First-principles data

Compound; Symmetry; Case; experiment; Theory; Remark; Volume [Å³ per atom]
Sc4PAsBi2; P2/m; -; -; BEEF-vdW; -; 23.5
Sc2CAs; P63/mmc; -; -; LDA; -; 15.4
TaNbMo6; #123; -1% biaxial strain in the (100) plane; -; PBEsol; -; 15.6
Ti2NiAu; #99; -; -; PBEsol; -; 14.8
K3Cu2AgC6; #12; -; -; r2SCAN+D4; -; 22.5
Mg2ZnCdO4; #82; -; -; LAK; -; 13.1
Cu2CdSiSeSTe2; #1; -; -; PBEsol; -; 23.5
TiGaSi; #63; +1.2% biaxial strain in the (001) plane; -; HISS; -; 14.9
D022 niobium trialuminide; -; -; -; BEEF-vdW; -; 16.0
Sc6Co3IrSn2; #107; -; -; PBEsol; -; 17.4
CdCoS2; #115; -; -; LDA; "not the ground state; doubtful: it relaxed to a cell whose proportions differ from the given one's by over 8%"; 18.8
Hf2ZrGa3; Cmmm; -; -; HISS; -; 18.3
MoPt3; Pmmn; +0.8% biaxial strain in the (100) plane; -; r2SCAN; -; 15.3
LuIr; #194; -2.4% uniaxial strain along [0001]; unstrained LuIr (Pm-3m): volume 18.46 Å³/atom (diffraction); PBEsol; -; 21.1
Al5In3; Amm2; -; -; PBEsol; -; 21.1
Ca5B3O9F; #8; at 4 GPa; Ca5B3O9F (Cm) at ambient pressure: volume 12.59 Å³/atom (diffraction); CHGNet 0.3.0 (machine-learned potential); -; 12.4
CaSnPbTe3; #44; -; -; r2SCAN; -; 33.5
SrO2; Immm; -2% uniaxial strain along [100]; unstrained SrO2 (I4/mmm): volume 13.76 Å³/atom (diffraction); MACE-MPA-0+D3(BJ) (machine-learned potential); -; 15.3
Na2LiBi; #194; -; -; PBEsol; -; 26.9
La2Fe2Si2C; C2/m; -; -; r2SCAN+rVV10; -; 17.6
ruthenium dioxide (RuO2); #136; -2.25% biaxial strain in the (001) plane; unstrained RuO2 (P42/mnm): volume 10.46 Å³/atom (diffraction); GFN1-xTB (tight binding); -; 10.2
Nb2Ti3Ir; #166; -; -; HISS; -; 16.7
MoIrZn; #99; -; -; LDA; -; 13.8
BaCaAg2Sn2; #44; -; -; r2SCAN+SOC; -; 27.6
InSn; #123; -; -; optPBE-vdW; -; 28.6
Ni5Al3; #65; -; -; r2SCAN+rVV10; -; 11.3
Au5Li; P4/mmm; -; -; r2SCAN; -; 16.7
CaLi2In; #225; -; -; r2SCAN; -; 22.1
La2Y2PSbBi2; #10; -; -; HISS; -; 31.3
WCu4Al3; #123; -; -; EAM (force field); -; 14.3
BaSn2S3; #15; -; BaSn2S3 (P21/m): volume 26.70 Å³/atom (diffraction); r2SCAN; -; 32.2
InGa2Al2P5; #119; -; -; GFN1-xTB (tight binding); -; 22.7